GFN1-xTB (tight binding) predicts that MoS8TaW2 in P-6m2, no. 187 (biaxially strained by -0.5% in the (0001) plane) has a volume of 17.0 Å^3/atom. r2SCAN predicts that BaAu2 in P6/mmm has a density of electronic states g(E) within roughly 0.2 eV on either side of the Fermi level of 0.287 states/eV per atom and a ⟨v_F⟩ of 7.233 10⁵ m/s. LDA (VWN) gives a two-dimensional (2D) nanosheet of AlSb a density of electronic states g(E) within roughly 0.2 eV on either side of the Fermi level of 0.504 states/eV per atom. rev-vdW-DF2 predicts that AlBN3Y in Cmcm, no. 63 has a density ρ of 4.230 g/cm3, an average nearest-neighbour interatomic distance of 1.716 Å, a unit-cell parameter a of 2.997 Å, a lattice parameter b of 17.74 Å, a cell length c of 4.983 Å and an avg. NN distance at the Y site (3 neighbors) of 2.224 Å. LDA gives AsCr2 in P4/nmm, no. 129 (+2% equibiaxial strain in (001), other strain components zero) an average nearest-neighbour interatomic distance of 2.440 Å, a shortest center-to-vertex distance in the Cr coordination polyhedron of 2.412 Å and a longest center-to-vertex distance in the Cr coordination polyhedron of 2.678 Å. r2SCAN predicts that ordered Sn0.25Si0.25Ge0.5 in P-4m2, no. 115 (biaxially strained by -1% in the (001) plane) has an E_strain of 2.092 meV per atom and a half-trace of the in-plane stress tensor (compression negative) of -1.292 GPa. rev-vdW-DF2 predicts that WMo3Se2Te6 in P3m1 has a formation energy of -0.29 eV/atom. r2SCAN gives Co2FeLi3O6 in C2/m, no. 12 a net magnetization of 0.42 Bohr magnetons per atom. r2SCAN predicts that HfO6Sr2Ti in Pmm2, no. 25 has a longest center-to-vertex distance in the Sr coordination polyhedron of 2.998 Å. GW (G₀W₀@PBE) predicts that Al2Ga4P3Sb3 in P-4m2, no. 115 (+2.4% uniaxial deformation along [110]) has a computed band gap E_g of 0.75 eV. PBE gives VNi15Al4 in P4/mmm a net magnetization of 0.10 Bohr magnetons per atom. r2SCAN predicts that CoFe3Ni8 in P2/m, no. 10 (+2.25% [001] uniaxial strain, lateral dimensions fixed) has a density of electronic states g(E) within roughly 0.4 eV on either side of the Fermi level of 0.570 states/eV per atom, a spin polarization near E_F of -48.80 % and a maximum site-projected spin moment of 3.223 μ_B. mBJ gives SnGeO4 in Pmn21 (+2% uniaxial strain along [100]) a hole effective mass (harmonic mean over directions) of 1.893 mₑ. PET-OMat-S (machine-learned potential) gives FeS3Y in Pm-3m, no. 221 a volume of 18.4 Å^3/atom. PBEsol predicts that a sheet of TaRhTe4 has a formation energy of -0.30 eV/atom. PBEsol predicts that GaAlO3 in Cm (-2% biaxial strain in the (010) plane) has a computed band gap E_g of 3.16 eV. Measurements on GaAlO3 (alloy, R-3c) find a band gap of 6.45 eV (film, XPS energy-loss onset).